1. rocksalt lead(II) selenide: r2SCAN0 C33 134 GPa, C44 19.7 GPa, C66 19.7 GPa; vs experiment: C44 = 16 GPa (cubic)
2. karrooite (magnesium dititanate): r2SCANh C33 279 GPa, C44 85.5 GPa, C66 57.2 GPa
3. Bi4Si3O12 (I-43d): LAK C33 140 GPa, C44 50.8 GPa, C66 50.8 GPa
4. GdAl2 (Fd-3m): optB88-vdW C33 158 GPa, C44 54.3 GPa, C66 54.3 GPa; vs experiment: C44 = 64.61 GPa (4 K, measured elastic constants)